Computed values

PET-OMat-S (machine-learned potential) run on Co3 Ge1 Ru1 Si3 (space group R3), under uniaxial strain of +1.6% in the [11-20] direction finished: mean atomic volume = 12 A^3/atom
MACE-MPA-0 (machine-learned potential) run on IrCoNi2Si4 (space group Pm), -3% biaxial strain in the (001) plane finished: mean atomic volume = 12 A^3/atom
r2SCAN+rVV10 run on Pb3ZrTi2O9 (space group Cmmm), at 6 GPa finished: mean atomic volume = 12 A^3/atom
PBEsol run on C5 Si3 Ti2 (space group R3m), (0001) in-plane biaxial strain of -1.2% finished: mean atomic volume = 11 A^3/atom
MACE-MPA-0 (machine-learned potential) run on Ta6GeSi (space group Pm-3), +1% biaxial strain in the (001) plane finished: mean atomic volume = 17 A^3/atom
PBEsol run on ordered Hf0.75Zr0.25Mo2 (space group R3m), (0001) in-plane biaxial strain of -1.6% finished: mean atomic volume = 17 A^3/atom
MACE-MPA-0 (machine-learned potential) run on Al2 B1 N3 (space group P3m1) finished: mean atomic volume = 9 A^3/atom
r2SCAN+rVV10 run on GeSc2Se2Te2 (space group R-3m) finished: mean atomic volume = 29 A^3/atom
PET-OMAD-S (machine-learned potential) run on LiMg14SbO16 (space group P4/mmm), +0.75% biaxial strain in the (110) plane finished: mean atomic volume = 10 A^3/atom
PET-OMat-S (machine-learned potential) run on Br4 C1 Zn4 (space group I4/mmm) finished: mean atomic volume = 19 A^3/atom
Tersoff (force field) run on C5 Si1 (space group P3m1) (remark: doubtful: it relaxed to a cell whose proportions differ from the given one's by over 8%) finished: mean atomic volume = 8 A^3/atom
MACE-MPA-0+D3(BJ) (machine-learned potential) run on cristobalite-type BPO4, (001) in-plane biaxial strain of -0.8% finished: mean atomic volume = 10 A^3/atom [experiment: unstrained BPO4 (I-4): volume 10.38 Å³/atom (diffraction)]
MACE-MPA-0 (machine-learned potential) run on C1 Hf1 N1 V1 (space group P4/mmm) finished: mean atomic volume = 11 A^3/atom
PET-OMat-S (machine-learned potential) run on As2 Sc1 V1 (space group R-3m), (0001) in-plane biaxial strain of -1.6% finished: mean atomic volume = 18 A^3/atom
PBE+D3(BJ) run on As2 Cl2 Sc1 Ta1 (space group P2/m) finished: mean atomic volume = 20 A^3/atom
PBE+D3(BJ) run on Nb1 S4 W1 (space group Cm), under uniaxial strain of +2.4% in the [001] direction finished: mean atomic volume = 18 A^3/atom
PET-OMat-S (machine-learned potential) run on In7AlAs6Sb2 (space group Pm) finished: mean atomic volume = 30 A^3/atom
PBE run on Mo (space group Fm-3m) finished: mean atomic volume = 16 A^3/atom [experiment: Mo (Im-3m): volume 15.57 Å³/atom (diffraction)]
PBE run on W finished: mean atomic volume = 16 A^3/atom [experiment: volume 15.85 Å³/atom (diffraction)]
PBEsol run on Hf1 O6 Sr2 Ti1 (space group P4/mmm), (001) in-plane biaxial strain of -2.4% finished: mean atomic volume = 12 A^3/atom
PBEsol run on Au3 Ge1 (space group Fm-3m) finished: mean atomic volume = 18 A^3/atom
PBE run on Mo1 Ti1 (space group Cmmm) finished: mean atomic volume = 16 A^3/atom
PBE run on Li1 Pd1 (space group P-6m2), (10-10) in-plane biaxial strain of +1.5% finished: mean atomic volume = 14 A^3/atom [experiment: unstrained Li1 Pd1 (P-6m2): volume 13.70 Å³/atom (diffraction)]
PBE run on NbTi2Mo3N6 (space group P3m1) finished: mean atomic volume = 10 A^3/atom
PBE run on ordered SnS0.5Se0.5 (space group R-3m), (10-10) in-plane biaxial strain of -2% finished: mean atomic volume = 26 A^3/atom
PET-OMAD-S (machine-learned potential) run on Mo1 O5 Sn1 (space group Pm) finished: mean atomic volume = 14 A^3/atom
r²SCAN run on In3GaN3As (space group Pm), -1.2% uniaxial strain along [100] finished: mean atomic volume = 17 A^3/atom
SevenNet-l3i5 (machine-learned potential) run on Mg3Cd3S5Se (space group P3m1) finished: mean atomic volume = 25 A^3/atom
PBEsol run on ordered Hf0.5Zr0.5O2 (space group P21/c) finished: mean atomic volume = 13 A^3/atom
r²SCAN run on MnSiN2 (space group Pna21), no spin finished: mean atomic volume = 10 A^3/atom [experiment: MnSiN2 (Pna21): volume 10.83 Å³/atom (diffraction)]
r²SCAN run on CaF2-type CoSi2, external pressure of 1.5 GPa finished: mean atomic volume = 12 A^3/atom [experiment: CoSi2 (Fm-3m) at ambient pressure: volume 12.87 Å³/atom (diffraction)]
TPSS run on hexagonal FeGe, spin-unpolarized finished: mean atomic volume = 14 A^3/atom [experiment: FeGe (P213): volume 12.89 Å³/atom (diffraction)]